[r²SCAN] triclinic LiHf27Zr26N54 in P-1: formation energy = -1.9 eV/atom
[r²SCAN, with faces that a learned potential relaxed and DFT didn't] monoclinic HfNi3Si2 in C2/m: 5 nm particle formation energy from slabs optimized with a machine learning potential rather than DFT = -0.490 eV/atom
[HSE] rhombohedral Bi2Te3 in R-3m: computed VBM–CBM gap = 0.7 eV [measured: band gap 0.15 eV (rhombohedral tetradymite, spectroscopy)]
[an estimate of Ce³⁺'s light (r²SCAN+U ΔSCF and a learned potential's force constants, scaled to measurement)] rhombohedral Ba4HfO6 in R-3c, site: Ba1: predicted energy of the 5d–4f luminescence of Ce³⁺ = 1.92 eV
[HSE] rhombohedral NaGdS2 in R-3m: computed min. direct gap = 3.20 eV [measured: NaGdS2 (R-3m): band gap 3.76 eV (doped, band edge in photoluminescence excitation)]
[evGW0 from r²SCAN] Ag2HgGeTe2Se2 in C2: minimum direct band gap (evGW0) = 0.52 eV
[HSE] orthorhombic SrGe2 in Pnma: computed VBM–CBM gap = 0.8 eV
[r²SCAN] Ba2MoO3F4 in Cc: ion-clamped dielectric constant (r²SCAN) = 3.10